Simulation summary

GGA-PBEsol gives YLiK2I6 in Fm-3m a calculated band-gap energy of 2.88 eV.

TM predicts that Pd4Ru2Sc3Zr3 in I4/mmm has a DOS near EF (about ±0.4 eV) of 0.687 states/eV per atom.

r²SCAN+rVV10 predicts that PtIrNiCr in Pmmm has a DOS near EF (about ±0.2 eV) of 1.018 states/eV per atom, an average Fermi velocity of 3.166 10⁵ m/s, a spin polarization around the Fermi energy of 47.46 % and a max. atomic spin moment ms of 2.711 μB.

r²SCAN+D3(BJ) predicts that Si3GeS4 in Cm (remark: doubtful: the gap is so narrow that the bands may be inverted) has a hole conductivity effective mass (directional harmonic mean) of 0.229 mₑ.

GGA-PBEsol gives AlAu2Mg in Fm-3m a volume per atom of 16.5 Å³/atom.

optB86b-vdW predicts that Ag4CuRh in Pmmm (remark: doubtful: it includes the strain energy of another functional's geometry) has an E_form of 0.17 eV atom⁻¹.

GGA-PBEsol predicts that YIn2Sc2N5 in R3m has a volume per atom of 12.3 Å³/atom.

HSE06 hybrid DFT predicts that Zn2RuZr in P4/mmm has a DOS near EF (about ±0.2 eV) of 0.461 states/eV per atom and an average Fermi velocity of 5.462 10⁵ m/s.

r²SCAN+D3(BJ) predicts that Sc2S in P4/nmm (-0.75% biaxial strain in the (100) plane) has a volume per atom of 19.9 Å³/atom.

r2SCAN meta-GGA predicts that GaTlLi2Te4 in I-4 (-2% uniaxial strain along [001]) has a strain energy Es of 0.792 meV atom⁻¹ and a longitudinal stress in uniaxial tension (+) or compression (−) of -0.380 GPa.

PBEsol+D3(BJ) predicts that SrCdAl4 in Cmmm has a DOS near EF (about ±0.4 eV) of 0.464 states/eV per atom.

PBEsol+SOC predicts that NdNaSe2 in R-3m has a magnetization M of 0.74 μB per atom.

DFT-LDA predicts that Sn2ZnMgAs4 in I-4 (-1% biaxial strain in the (100) plane) has a strain energy Es of 1.242 meV atom⁻¹ and an average in-plane normal stress (+ tensile, − compressive) of -0.771 GPa.

N12 gives Cs6OTe2 in Fm-3m a lowest zone-center optical phonon frequency (negative if imaginary) of 19.17 cm-1, an ε∞ (isotropic average) of 4.546, a static refractive index n(0) averaged over directions of 2.132 and a ne − no of 0.000.

PET-OMAD-S (machine-learned potential) gives RhYLiSb in F-43m a lowest zone-center optical phonon frequency (negative if imaginary) of 125.0 cm-1, an orientation-averaged phonon thermal conductivity at 300 K of 3.358 W/m-K and an orientation-averaged phonon thermal conductivity at 300 K for isotopically pure material of 3.382 W/m-K.

r2SCAN meta-GGA predicts that Pb2GeSi5 in P3m1 (on the lattice of Sn2GeSi5) has an average nearest-neighbor distance of 2.446 Å and a mean bond length between the Pb site and its 4 nearest neighbours of 2.576 Å.

PBE0-1/3 predicts that Ba2ScSbO6 in Fm-3m has a max. Γ phonon freq. (computed cell) of 784.3 cm-1.

GGA-PBEsol predicts that Zr2InAl in Cmmm has a lowest zone-center optical phonon frequency (negative if imaginary) of 58.69 cm-1, an electron-phonon coupling constant λ of 0.512 and an electron mean free path at 300 K of 5.399 nm.

DFT-LDA gives WFeF6 in Fm-3m a magnetization M of 0.25 μB per atom.

GGA-PBEsol predicts that WAlLaO6 in P312 has a C33 of 185.0 GPa, a C44 of 53.11 GPa, a ν (Hill average) of 0.332, a longitudinal wave speed cL in a polycrystal of 5.888 km/s, a polycrystalline shear wave velocity of 2.956 km/s and a Debye temperature from elastic constants of 423.3 K.

r²SCAN+rVV10 predicts that MoNa2Br6 in R-3 has a magnetization M of 0.22 μB per atom.

rVV10 gives PNO2Br6 in C2/m (remark: doubtful) an average electron effective mass of 6.79 mₑ.

r2SCAN meta-GGA predicts that AlZn2AgO4 in I-42m has a theoretical density of 5.648 g/cm³, an average nearest-neighbor distance of 1.891 Å, a lattice constant a of 4.817 Å, a length of lattice vector c of 8.353 Å and an average distance between O and its 4 nearest neighbours of 2.015 Å.

As measured, BaSe3 (P-421m) has a smallest direct gap of 1.7 eV (powder, optical absorption edge). PBE0 predicts that BaSe3 in P-421m has a calculated smallest direct gap of 2.600 eV.